DFT results

1. TiZrHf2O8 (C222): GGA-PBEsol lowest optical phonon at the zone centre (negative if imaginary) 94.80 cm⁻¹
2. TlAuTe2 (I-4m2), under biaxial strain of -1.5% in the (001) plane: GGA-PBEsol (remark: without LO-TO splitting) highest zone-center phonon frequency 139 cm⁻¹
3. ZrVS4 (P-3m1): HSE06 hybrid DFT largest spin moment on one atom 1.249 μB
4. ZnCdSe2 (P3m1), under 4 GPa pressure: PBE0@PBE theoretical band gap 2.5 eV [measured: ZnCdSe2 (alloy, F-43m) at ambient pressure: band gap 2.1 eV (experimental value quoted from Adachi's 2009 compilation)]